Calculations on monoclinic FeNbO4 (P2/c) with HSE06 hybrid DFT yield a calculated least direct gap of 3.85 eV. Experiment gives FeNbO4 (P2/c) an optical gap of 2.04 eV (monoclinic, powder, diffuse reflectance).
With HSE06 hybrid DFT, we obtain for Be3NbN3 (No. 187) a calculated band gap of 2.00 eV.
Calculations on TbMg7 (Im-3m) with DFT (PBE) yield an energy of formation of 0.00 eV per atom.
Calculations on In4PbBi5 (P3m1) with r2SCAN meta-GGA yield a net moment of 0.00 μB per atom.
Calculations on MnFeNiAs (No. 63) with r2SCAN meta-GGA yield an energy of formation of -0.25 eV per atom.
Calculations on Th2AsON (No. 10) with HSE06 hybrid DFT yield a calculated least direct gap of 1.41 eV, a calculated band gap with spin-orbit coupling of 1.09 eV, a density of 9.58 g/cm³ and an energy above competing phases of -15 meV/atom.
With DFT (PBE), we obtain for antiperovskite Ce3InN a density of 7.59 g/cm³, an energy above competing phases of -86 meV/atom, a cohesive energy of 4.96 eV/atom and a states at Fermi level of 1.12 per eV per atom.
Calculations on KSn2As2 (No. 194) with r2SCAN meta-GGA yield a volume of 31.3 Å³ per atom.
Calculations on BeSnF4 (No. 85) with rev-vdW-DF2 yield an energy of formation of -2.85 eV per atom.
With r2SCAN meta-GGA, we obtain for GdFe4Zn2Al6 (No. 71) a volume of 14.7 Å³ per atom.
With r²SCAN+rVV10, we obtain for Ba2NI (No. 166) a net moment of 0.00 μB per atom.
Calculations on K2NiOsO6 (Fm-3m) (transition: Néel) with r²SCAN+rVV10 fit to orders, Monte Carlo yield a Néel temperature by the fit to orders of 121 K.
With DFT (PBE), we obtain for SrZnB2O5 (No. 20) a net moment of 0.00 μB per atom.
Calculations on lithium metagermanate (No. 36) with PBE0 yield a calculated least direct gap of 6.51 eV, a density of 3.51 g/cm³ and an energy above competing phases of -37 meV/atom. In experiments on it, the optical gap is 6.0 eV and the density is 3.5 g/cm³ (single crystal, 293 K, ultrasonic velocity).
With r²SCAN, averaged at 300 K, we obtain for RbCr5Te6Se2 (C2/m) a mean hole mass of 0.73 mₑ.
Calculations on Ta2NbN3 (P-6m2) with r2SCAN meta-GGA yield a net moment of 0.00 μB per atom.